Calculated properties

According to r2SCAN+U+rVV10, FePdSbO5 (space group P2/m) has a volume of 11.4 Å³ per atom.
According to r2SCAN, PtZr₄Si₄ (space group P2₁/c) has a volume of 17.6 Å³ per atom.
At the r2SCAN level, TaZrSc₂N₅ (space group Cm) shows a volume of 12.4 Å³ per atom.
At the r2SCAN level, Al₂Ge₃N₄ (space group Pca2₁) shows a volume of 13.3 Å³ per atom.
At the r2SCAN+rVV10 level, GeSb₂Po₂Te₂ (space group R-3m) shows a volume of 31.8 Å³ per atom.
According to r2SCAN, SrRu2O6 (space group Pnma) has a volume of 12.3 Å³ per atom.
According to r2SCAN+rVV10, Cu3BeTe4 (space group I-42m) has a volume of 23.9 Å³ per atom.
At the r2SCAN+rVV10 level, ZrAs₂Se₅ (space group P-1) shows a volume of 26.1 Å³ per atom.
According to r2SCAN+U, Pd₂CuO₃ (space group Cmme) has a volume of 11.9 Å³ per atom.
At the r2SCAN+U level, Mn2SiTeF6 (space group C2) shows a volume of 17.0 Å³ per atom.
According to HSE06, MnO (space group I-4m2) has a volume of 13.1 Å³ per atom. Experimentally, MnO (Fm-3m) has a volume of 10.96 Å³/atom (diffraction).
At the r2SCAN+rVV10 level, ScB₃S₆ (space group P2₁/c) shows a volume of 17.2 Å³ per atom.
According to r2SCAN, NaAgSiF6 (space group Immm) has a volume of 15.9 Å³ per atom.
At the r2SCAN+rVV10 level, SnHfCuO₅ (space group Cmc2₁) shows a volume of 11.6 Å³ per atom.
According to r2SCAN, Ni₂SrC₂ (space group Cmmm) has a volume of 15.6 Å³ per atom.
At the r2SCAN level, BeCN2 (space group I-4m2) shows a volume of 9.4 Å³ per atom.